Computed values

YNi2Si2 (space group I4/mmm) by r2SCAN → V/N 14.8 A^3/atom [measured: volume = 14.97 Å³/atom (diffraction)]
SnIn2Mg3 (space group #123) by r2SCAN → V/N 22.9 A^3/atom
Ta2EuRaO7 (space group #71) by r2SCAN → V/N 14.8 A^3/atom
CoPaGeH (space group #187) by r2SCAN → V/N 13.8 A^3/atom
Ag10Pd2Ba (space group #69) by r2SCAN → V/N 19.2 A^3/atom
RbMnUSe3 (space group Cmcm) by r2SCAN+rVV10 → V/N 29.0 A^3/atom
MnBa2Se4 (space group #62) by r2SCAN+rVV10 → V/N 28.8 A^3/atom
Mn2MgO4 (space group #4) by r2SCAN+U → V/N 10.0 A^3/atom [measured: Mn2MgO4 (I41/amd): volume = 10.88 Å³/atom (diffraction)]
Zn5Rh6Mn (space group #65) by r2SCAN → V/N 13.3 A^3/atom
Tl2AgUBr8 (space group P2/m) by r2SCAN+U → V/N 38.8 A^3/atom
Ni4Ti11 (space group #136) by r2SCAN → V/N 14.8 A^3/atom
AlGa3Pt4Ba2 (space group #115) by r2SCAN → V/N 21.0 A^3/atom
IrVTi2 (space group #40) by r2SCAN → V/N 14.9 A^3/atom
N2H7PO4 (space group #19) by r2SCAN+rVV10 → V/N 8.0 A^3/atom [measured: volume = 8.42 Å³/atom (diffraction)]
AlTi2Si2 (space group #127) by r2SCAN → V/N 14.8 A^3/atom
In5S4 (space group #205) by r2SCAN+rVV10 → V/N 26.7 A^3/atom